Simulation summary

At the rSCAN level, ScRuGe (P$\bar{6}$2m) shows a volume per atom of 16.1 Å³ per atom. At the MACE-MPA-0 (machine-learned potential) level, β-Li3PO4 (Pmn21) shows a volume per atom of 10.2 Å³ per atom. In experiments on Li3PO4 (Pmn21), the volume is 9.72 Å³/atom (diffraction). According to DFT-PBEsol, Sc$_{2}$YAlO$_{6}$ (P$\bar{6}$m2) has a volume per atom of 12.2 Å³ per atom. According to vdW-DF2, Ge$_{2}$BiSb$_{3}$Te$_{8}$ (Cm) has a volume per atom of 38.3 Å³ per atom. According to DFT (r2SCAN), MgCdZnO3 (P21) (-1.5% biaxial strain in the (001) plane) has a volume per atom of 13.0 Å³ per atom. According to DFT-PBE, TiNbCu$_{2}$ (Pmm2) has a volume per atom of 14.9 Å³ per atom. According to MACE-MPA-0 (machine-learned potential), TaNbCo$_{3}$Cu$_{3}$ (P$\bar{6}$m2) (+1.2% biaxial strain in the (11-20) plane) has a volume per atom of 12.8 Å³ per atom. At the DFT-PBEsol level, Mg$_{2}$SnS$_{3}$ (P$\bar{3}$m1) shows a volume per atom of 19.7 Å³ per atom.